Calculated properties

HRhS2 [Pmn21], -1% biaxial strain in the (010) plane / BEEF-vdW (remark: without LO-TO splitting) / highest zone-center phonon: 2584 cm⁻¹
AlGa2InAs4 [Pmm2], +2.4% biaxial strain in the (100) plane / PBEsol (remark: without LO-TO splitting) / highest zone-center phonon: 353 cm⁻¹
Zn3Ca2 [P-3m1] / PBEsol (remark: without LO-TO splitting) / highest zone-center phonon: 214 cm⁻¹
β-MoB [Cmcm], +1.6% biaxial strain in the (001) plane, other dimensions held / MACE-MPA-0 (machine-learned potential) (remark: without LO-TO splitting) / highest zone-center phonon: 643 cm⁻¹
CrSi2 [Fddd], +2% biaxial strain in the (001) plane / rev-vdW-DF2 (remark: without LO-TO splitting) / highest zone-center phonon: 493 cm⁻¹; vs experiment: unstrained CrSi2 (P6422): highest zone-centre phonon = 456 cm⁻¹ (single crystal, 295 K, circularly polarised Raman)
In4NP2Sb [P3m1] / r²SCAN (remark: without LO-TO splitting) / highest zone-center phonon: 518 cm⁻¹
InY2RbS4 [P-6m2] / PBEsol (remark: without LO-TO splitting) / highest zone-center phonon: 306 cm⁻¹
Ga2AgY3 [P4/mmm], on the lattice of Sc3AgGa2 / r²SCAN (remark: without LO-TO splitting) / highest zone-center phonon: 212 cm⁻¹
Ni2LaP2 [I4/mmm], on the lattice of ZrNi2P2 / HSE06 (remark: without LO-TO splitting) / highest zone-center phonon: 425 cm⁻¹
MoAs2 [C2/m] / PET-OMAD-S (machine-learned potential) (remark: without LO-TO splitting) / highest zone-center phonon: 295 cm⁻¹
ThCr2Si2-type Co2SrSi2 / MACE-MPA-0 (machine-learned potential) (remark: without LO-TO splitting) / highest zone-center phonon: 326 cm⁻¹
In4As2NP [Cm] / PET-MAD-S 1.6 (machine-learned potential) (remark: without LO-TO splitting) / highest zone-center phonon: 453 cm⁻¹
ordered GaI0.5Br0.5 [C2/m] / PET-OMat-S+D3(BJ) (machine-learned potential) (remark: without LO-TO splitting) / highest zone-center phonon: 315 cm⁻¹
Ga2InPAs2 [Cm] / r²SCAN (remark: without LO-TO splitting) / highest zone-center phonon: 352 cm⁻¹
CaInVF6 [P312] / HSEsol (remark: without LO-TO splitting) / highest zone-center phonon: 517 cm⁻¹
gamma-TiCu [P4/nmm], -2.4% biaxial strain in the (100) plane / GAM (remark: without LO-TO splitting) / highest zone-center phonon: 321 cm⁻¹